Simulation summary

[r2SCAN meta-GGA] ScInGa2O6 (R3) (remark: doubtful: it includes the strain energy of another functional's geometry): formation energy = -2.4 eV/atom
[GW (G0W0@PBE)] rhombohedral bismuth trisulfide (R-3m, #166): calculated band gap = 0.9 eV [observed: Bi2S3 (phase not stated): band gap = 1.3 eV (direct, approximate)]
[GGA-PBEsol] Cd3Zn3STe5 (Cm), -1.5% biaxial strain in the (001) plane: lattice constant a = 22.30 Å, lattice constant b = 4.257 Å, lattice constant c = 7.249 Å, density = 5.809 g/cm³, mean distance to the nearest neighbour = 2.574 Å, shortest distance from S to its first shell of neighbours = 2.423 Å
[GGA-PBE] monoclinic Ge1 Hf1 O7 Sc2 (Cm, #8): electron effective mass = 1.64 m_e
[GGA-PBE] trigonal O9 Se1 Te2 (P-3m1, #164), at the lattice parameters of Te2MoO9: mean distance to the nearest neighbour = 1.878 Å, mean distance from the Se site to its 6 nearest neighbours = 1.844 Å
[GGA-PBEsol] rhombohedral Ge4 Ni1 Ru1 (R-3m, #166), +3% equibiaxial strain in (11-20): density of states within about 0.2 eV of the Fermi level = 0.505 states/eV per atom, energy relative to the unstrained cell = 10.31 meV/atom, mean in-plane stress, positive in tension = 3.272 GPa
[DFT-LDA] AlNbAs2Br2, sheet, +0.8% biaxial strain in its plane: calculated smallest direct gap = 0.755 eV
[GGA-PBE] PbF2 (Fm-3m) (remark: without LO-TO splitting): highest zone-center phonon = 237 cm-1 [observed: highest zone-centre phonon = 257 cm⁻¹ (300 K, Raman scattering)]
[GGA-PBE] tetragonal Br2 Cl1 Cs1 Pb1 (P4/mmm, #123), -4.5% strain along the [100] axis, no transverse cell relaxation: electron effective mass = 0.22 m_e
[EAM (force field)] orthorhombic Au1 Ni3 (Pmmm, #47): volume = 12 Å³/atom
[GGA-PBEsol] tetragonal Ru2 Ta1 Ti1 (P4/mmm, #123): resistivity times mean free path, ρλ (in the basal plane) = 10.52 10⁻¹⁶ Ω m², resistivity times mean free path, ρλ (along c) = 7.737 10⁻¹⁶ Ω m²
[GGA-PBEsol] monoclinic Al1 B3 N3 P1 (Cm, #8), +2% equibiaxial strain in (001): calculated band gap = 0.8 eV
[GGA-PBEsol] tetragonal Au1 In1 Sn2 (P4mm, #99), +0.5% equibiaxial strain in (001) (remark: doubtful: the k-mesh, or the interpolation on it, may be too coarse): density of states within about 0.2 eV of the Fermi level = 0.451 states/eV per atom, mean Fermi velocity = 8.080 10⁵ m/s
[RPBE] orthorhombic B1 Ga2 P3 (Imm2, #44), -3% equibiaxial strain in (001): hole mass (harmonic mean over directions) = 0.253 m_e
[GGA-PBEsol] trigonal Al1 In1 N2 (P3m1, #156), -1.5% uniaxial deformation along [0001]: calculated band gap = 1.0 eV [observed: Al0.5In0.5N (alloy, wurtzite, P63mc): optical gap = 2.56 eV (film, sputtered on sapphire, degenerate n-type 10^20-10^21 cm-3, Burstein-Moss shifted)]
[GGA-PBE] tetragonal Co2 Ni1 Si6 (I4/mmm, #139): formation energy = -0.5 eV/atom
[GGA-PBEsol] rhombohedral titanium monoaluminide (R-3m, #166): density of states within about 0.2 eV of the Fermi level = 1.113 states/eV per atom, mean Fermi velocity = 2.778 10⁵ m/s
[r2SCAN meta-GGA] orthorhombic Nb3 Ta1 W4 (Cmmm, #65): lattice constant a = 3.218 Å, lattice constant b = 4.571 Å, lattice constant c = 18.32 Å, density = 14.72 g/cm³, mean distance to the nearest neighbour = 2.751 Å, shortest distance from Ta to its first shell of neighbours = 2.795 Å
[GGA-PBE] Tl-2201 (TBCCO-2201) (I4/mmm, #139), +1.5% equibiaxial strain in (100) (remark: doubtful): density of states within about 0.4 eV of the Fermi level = 0.121 states/eV per atom
[GGA-PBEsol] cubic Ni1 Sb1 Zn1 (F-43m, #216): density = 8.168 g/cm³, mean distance to the nearest neighbour = 2.532 Å, lattice constant a = 5.847 Å, mean distance from the Zn site to its 4 nearest neighbours = 2.532 Å
[SevenNet-l3i5 (machine-learned potential)] orthorhombic Hf1 O4 Te1 (Cmmm, #65): shear modulus (Hill average) = 68.67 GPa, Young's modulus (Hill average) = 179.9 GPa, Poisson's ratio (Hill average) = 0.310, longitudinal speed of sound in a polycrystal = 5.778 km/s, transverse speed of sound in a polycrystal = 3.032 km/s, elastic Debye temperature = 421.8 K
[PBE+U] orthorhombic Cu3 Ga5 Gd2 (Ibam, #72): largest spin moment on one atom = 6.930 μB
[DFT-LDA] tetragonal C2 Mo1 Ta1 (P4/mmm, #123): density of states within about 0.2 eV of the Fermi level = 0.469 states/eV per atom
[PW91] trigonal C1 N5 Nb2 Zr4 (P-3m1, #164): density of states within about 0.4 eV of the Fermi level = 0.281 states/eV per atom
[PET-OMat-S (machine-learned potential)] HgMg3S2Te2 (P3m1): bulk modulus = 40 GPa
[GGA-PBEsol] ZrSiS (P4/nmm), +1.2% biaxial strain in the (001) plane: lattice constant a = 3.565 Å, lattice constant c = 7.944 Å, density = 4.979 g/cm³, mean distance to the nearest neighbour = 2.613 Å, shortest distance from Si to its first shell of neighbours = 2.521 Å, longest distance from Si to its first shell of neighbours = 2.804 Å [observed: unstrained ZrSiS (P4/nmm): a = 3.544, c = 8.055 Å (diffraction); unstrained ZrSiS (tetragonal, P4/nmm): density = 4.96 g/cm³ (calculated from X-ray cell)]
[MACE-MPA-0 (machine-learned potential)] trigonal Mo1 Si1 Sn1 (P3_212, #153): shear modulus (Hill average) = 62.41 GPa, Young's modulus (Hill average) = 168.0 GPa, elastic constant C11 = 252.1 GPa, elastic constant C12 = 139.3 GPa, elastic constant C13 = 144.6 GPa, elastic constant C33 = 276.2 GPa
[GGA-PBEsol] hexagonal Mg2Ni (P6_222, #180), +0.75% equibiaxial strain in (10-10): volume = 17 Å³/atom [observed: unstrained Mg2Ni (P6222): volume = 17.25 Å³/atom (diffraction)]
[PET-OMat-S (machine-learned potential)] hexagonal Co6 Mo1 Ta1 (P-6m2, #187): volume = 12 Å³/atom
[GGA-PBE] tetragonal C2 Hf1 W1 (P4/mmm, #123): elastic Debye temperature = 551.7 K
[GGA-PBEsol] orthorhombic Al4 Co2 Rh1 Ru1 (Pmm2, #25): volume = 12 Å³/atom
[PBE+D3(BJ)] monoclinic Bi1 Sb3 Se4 Te2 (Pm, #6), +3% equibiaxial strain in (001): calculated smallest direct gap = 0.193 eV